DFT results

Within r2SCAN, CaRuO2S (P4/mmm) (remark: doubtful) is found to have a maximum local spin moment of 0.611 Bohr magnetons.

hexagonal GdCo2Pb9 (P6/mmm, no. 191) was studied in PBE+U, where its maximum local spin moment equals 7.160 Bohr magnetons.

BaRuO2Se (P4/mmm) (at 15 GPa) was studied in PBEsol (remark: doubtful), where its maximum local spin moment equals 0.751 Bohr magnetons.

Within r2SCAN, monoclinic LiAgV2O6 (C2/c, no. 15) is found to have a maximum local spin moment of 0.000 Bohr magnetons.

Within r2SCAN, orthorhombic In3Mn2FeO9 (Cmc21, no. 36) is found to have a maximum local spin moment of 3.970 Bohr magnetons.

Within HSE03, monoclinic CuCrO2 (C2/m, no. 12) is found to have a maximum local spin moment of 2.869 Bohr magnetons. In experiments on CuCrO2 (R-3m), the ordered moment is 2.8 μB (single crystal, for Cr, 5 K, neutron diffraction).

Within PBE, V5BSi3 (P63/mcm) is found to have a maximum local spin moment of 0.000 Bohr magnetons.

Within r2SCAN, monoclinic LiCrS2 (C2/m, no. 12) (-1.6% biaxial strain in the (001) plane) is found to have a maximum local spin moment of 2.847 Bohr magnetons. Measurements on unstrained LiCrS2 (P-3m1) find an ordered moment of 2.26 μB (for Cr, powder neutron diffraction).

Within PBE+U, orthorhombic Li2Ni2Ge2O7 (Ama2, no. 40) is found to have a maximum local spin moment of 1.790 Bohr magnetons.

orthorhombic WCrO4 (Cmmm, no. 65) was studied in RPBE, where its maximum local spin moment equals 2.633 Bohr magnetons.

monoclinic Sr2V3O9 (Cc, no. 9) was studied in r2SCAN, where its maximum local spin moment equals 1.000 Bohr magnetons.

Within HSE06, an isolated sheet of TiCl3 is found to have a maximum local spin moment of 0.881 Bohr magnetons.

Within LDA, MnZnSe2 (C2/m) (+1% biaxial strain in the (001) plane) is found to have a maximum local spin moment of 4.451 Bohr magnetons.

rhombohedral CdMnO2 (R-3m, no. 166) was studied in LAK (remark: not the ground state), where its maximum local spin moment equals 4.509 Bohr magnetons.

orthorhombic La2NiO4 (Fmmm, no. 69) (+1.5% shear strain between [110] and [001]) was studied in PBE, where its maximum local spin moment equals 1.261 Bohr magnetons, its E_strain equals 0.598 meV per atom and its shearing stress (τ) equals 0.949 GPa. When unstrained La2NiO4 (phase not stated) is measured, the ordered moment is 1.68 μB (for Ni, neutron diffraction).

orthorhombic V4Sb2O9 (Pbam, no. 55) was studied in r2SCAN, where its maximum local spin moment equals 1.920 Bohr magnetons.